crystal & space group & system & method & volume [Å³/atom] & measured \\
\hline
Cu3AsS4 & P-43m & +1% uniaxial strain along [110] & PET-OMat-S (machine-learned potential) & 18.7 & unstrained Cu3AsS4 (Pmn21): volume 18.46 Å³/atom (diffraction) \\